α-GeS (+3.6% shear strain between [100] and [010]) was studied in PBEsol0, where its theoretical energy gap equals 2.3 eV. In experiments on unstrained GeS (orthorhombic, Pnma), the band gap is 1.65 eV (direct).
Cd4Te3Se (P-43m, no. 215) (-0.8% biaxial strain in the (001) plane) was studied in B3LYP, where its theoretical energy gap equals 1.7 eV.
NiPd3InSb (P3m1, no. 156) was studied in HSEsol, where its theoretical energy gap equals 0.0 eV.
TeSe3O8 (Pm) (+2% uniaxial strain along [010]) was studied in DD-r2SCANH, where its theoretical energy gap equals 5.5 eV.
Within HSE, Ba2AlBiO6 (I4/mmm, no. 139) (on the lattice of Sr2AlBiO6) (remark: doubtful: two programs disagree under PBEsol) is found to have a theoretical energy gap of 2.0 eV.
C18H12N2Se2 (P-1) was studied in HSE06+D3(BJ), where its theoretical energy gap equals 0.0 eV.
Within HSEsol+SOC, LaCu3O4 (Pm-3n, no. 223) is found to have a theoretical energy gap of 0.0 eV.
Fe3PdNi12 (P4/mmm, no. 123) was studied in PBEsol+DMFT, where its theoretical energy gap equals 0.0 eV.
Within evGW@r2SCAN, Li2TaNbO6 (R3, no. 146) is found to have a theoretical energy gap of 6.0 eV.
Within TASK, rhombohedral ScCuO2 (+4.5% biaxial strain in the (11-20) plane) is found to have a theoretical energy gap of 2.6 eV. Experimentally, unstrained ScCuO2 (3-layer polytype, R-3m) has an optical gap of 3.88 eV (powder, UV-vis absorption spectra).
Nb2Mo2CN2 (Imm2, no. 44) was studied in HISS, where its theoretical energy gap equals 0.0 eV.
C20H17N3O3 (P1, no. 1) (at 1.5 GPa) was studied in HSE06+D3(BJ) (remark: doubtful: the cell isn't fully relaxed), where its theoretical energy gap equals 4.1 eV.